Computed values

| Crystal | Space group | Theory | Remark | Result | experimental value |
|---|---|---|---|---|---|
| SnS2 | P63/mmc | PBE+D3(BJ) | - | density 4.574 g/cm³; mean distance to the nearest neighbour 2.625 Å; lattice constant a 3.588 Å; lattice constant c 11.91 Å; shortest distance from Sn to another atom 2.625 Å | SnS2 (berndtite (beta), P-3m1): density 4.46 g/cm³ |
| Ta2NbWSe8 | P2/m | PBE | - | density 8.033 g/cm³; mean distance to the nearest neighbour 2.553 Å; lattice constant a 5.843 Å; lattice constant b 3.434 Å; lattice constant c 13.09 Å; β of the conventional cell 90.09 ° | - |
| NiTi2VSi4 | Pm | PBE | - | density 4.734 g/cm³; mean distance to the nearest neighbour 2.405 Å; lattice constant a 4.851 Å; lattice constant b 3.763 Å; lattice constant c 6.191 Å; β of the conventional cell 99.58 ° | - |
| 2H-WTe2 | P63/mmc | rVV10 | doubtful | density 9.126 g/cm³ | WTe2 (orthorhombic, Pmn21): density 9.49 g/cm³ |
| KYS2 | R-3m | PBE | - | density 3.047 g/cm³; mean distance to the nearest neighbour 2.880 Å; lattice constant a 4.051 Å; lattice constant c 22.09 Å; mean distance from the Y site to its 6 nearest neighbours 2.770 Å | a = 4.022 Å (X-ray diffraction) |
| Ni2Pt3MnRu2 | Cmmm | PBEsol | - | density 15.19 g/cm³; mean distance to the nearest neighbour 2.613 Å; lattice constant a 7.539 Å; lattice constant b 7.618 Å; lattice constant c 3.655 Å; mean distance from the Ru site to its 12 nearest neighbours 2.648 Å | - |
| VSi | Cmmm | PBEsol | - | density 5.200 g/cm³; mean distance to the nearest neighbour 2.462 Å; lattice constant a 3.237 Å; lattice constant b 4.201 Å; lattice constant c 3.711 Å; mean distance from the V site to its 12 nearest neighbours 2.639 Å | - |
| Cu2Ag2SeTe | P4mm | r2SCAN | - | density 8.036 g/cm³; mean distance to the nearest neighbour 2.684 Å; lattice constant a 4.262 Å; lattice constant c 6.250 Å; mean distance from the Ag site to its 9 nearest neighbours 2.903 Å | - |